Q: What does SevenNet-l3i5 (machine-learned potential) give for SnAu5 (P2/m, #10) (remark: doubtful: it relaxed to a cell whose proportions differ from the given one's by over 8%)?
A: The average volume per atom is 19 Å³/atom.
When SnAu5 (R32) is measured, the volume is 17.88 Å³/atom (diffraction).

Task: estimate the hybrid DFT (HSE06) result for Nb2Mo5W5 (P2/c).
Answer: near-Fermi-level density of states (DOS, window half-width ≈ 0.4 eV) 0.369 states/eV per atom

Q: What does DFT (PBEsol) give for BiRu2O6 (P-31m, #162) (remark: doubtful: the average over energy may be far from the value at the Fermi level itself, and can even change the other way)?
A: The near-Fermi-level density of states (DOS, window half-width ≈ 0.2 eV) is 0.795 states/eV per atom.

Task: estimate the hybrid DFT (HSE06) result for ordered PbS0.6Se0.4 (Immm, #71) (remark: doubtful).
Answer: harmonic mean of the directional hole effective masses 0.124 m₀

Task: estimate the hybrid DFT (HSE06) result for Zn3MnTe2Se2 (Cmm2, #35) (on the lattice of MnNi3Te2Se2).
Answer: largest local magnetic moment (spin contribution) 4.306 μ_B

Q: What does DFT (r2SCAN) give for NbSi5C6 (P-4m2)?
A: The B0 is 217 GPa.

Task: estimate the DFT (r2SCAN) result for CuLa2Ba (R-3m, #166).
Answer: ΔEf 0.1 eV atom⁻¹

Q: What does optB86b-vdW give for rock-salt ScSb (Fm-3m, #225)?
A: The near-Fermi-level density of states (DOS, window half-width ≈ 0.2 eV) is 0.180 states/eV per atom and the average electron speed at the Fermi level is 6.756 10⁵ m/s.

Task: estimate the WC result for CuMgRbTe2 (I-4m2, #119).
Answer: theoretical Eg 1.6 eV

Task: estimate the DFT (PBEsol) result for Zn8Pt (I4/mmm, #139) (-1% biaxial strain in the (001) plane).
Answer: near-Fermi-level density of states (DOS, window half-width ≈ 0.2 eV) 0.258 states/eV per atom and average in-plane normal stress (+ tensile, − compressive) -1.207 GPa

Task: estimate the hybrid DFT (HSE06) result for Cu5Ge (R32, #155).
Answer: average volume per atom 12 Å³/atom

Task: estimate the DFT (PBEsol) result for Hf2OF5 (Immm, #71).
Answer: average volume per atom 17 Å³/atom

Task: estimate the DFT (PBEsol) result for CrSrLi2O4 (I-42m, #121).
Answer: ΔEf -2.3 eV atom⁻¹

Q: What does PET-OMat-S (machine-learned potential) give for Al8Pt3Pd3 (P2/m, #10)?
A: The average volume per atom is 17 Å³/atom.

Q: What does mBEEF give for Bi2AcLi2Na (P-3m1, #164)?
A: The average volume per atom is 27 Å³/atom.

Q: What does PET-OMat-S (machine-learned potential) give for Y5O7 (C2/m, #12) (+4.5% uniaxial strain along [010], other dimensions held)?
A: The strain energy Es is 17.85 meV atom⁻¹ and the uniaxial stress (tension positive) is 8.638 GPa.

Task: estimate the DFT (PBEsol) result for PbRb2Br2I2 (I4/mmm, #139).
Answer: theoretical Eg 1.9 eV

Task: estimate the LAK result for Ir8Te5S7 (P1).
Answer: median optical excitation energy 2.637 eV

Q: What does hybrid DFT (HSE06) give for Na2O8IBr (I-4m2, #119)?
A: The theoretical Eg is 4.3 eV.

Q: What does PET-MAD-S 1.6 (machine-learned potential) give for Hg2Sn2SeTe3 (C2/m, #12)?
A: The average volume per atom is 29 Å³/atom.

Q: What does PBEsol+D3 give for BiLaRb2S4 (P2/m, #10) (at 2 GPa)?
A: The theoretical Eg is 2.0 eV.

Q: What does DFT (r2SCAN) give for Mo2Ti2C3 (R-3m, #166)?
A: The average volume per atom is 11 Å³/atom.

Q: What does evGW0@r²SCAN give for Cl (Cmce, #64) (at 3 GPa)?
A: The theoretical Eg is 5.8 eV.

Q: What does SevenNet-0 (machine-learned potential) give for Pb6S2SeTe3 (C2/m, #12)?
A: The B0 is 41 GPa.

Task: estimate the DFT (r2SCAN) result for MoClI3 (P63mc, #186).
Answer: theoretical Eg 1.0 eV

Task: estimate the DFT (PBEsol) result for IrSr2O4 (P4/mmm, #123).
Answer: ΔEf -2.0 eV atom⁻¹

Q: What does DFT (PBEsol) give for Ga2CaSiO6 (Cc, #9)?
A: The average volume per atom is 11 Å³/atom.

Q: What does DFT (r2SCAN) give for Zn2Mg2CdSeTe4 (Cm, #8)?
A: The average volume per atom is 31 Å³/atom.

Q: What does PET-MAD-S 1.6 (machine-learned potential) give for orthorhombic AgCNS?
A: The average volume per atom is 20 Å³/atom.
In experiments on AgCNS (Pnnm), the volume is 20.16 Å³/atom (diffraction).

Q: What does PBEsol0 give for MoCdF6 (R-3, #148)?
A: The theoretical Eg is 3.0 eV.

Task: estimate the DFT (PBEsol) result for FeCo3Ag (Cmcm).
Answer: average volume per atom 12 Å³/atom

Q: What does MS2 give for Mn4WTi (F-43m, #216)?
A: The average volume per atom is 12 Å³/atom.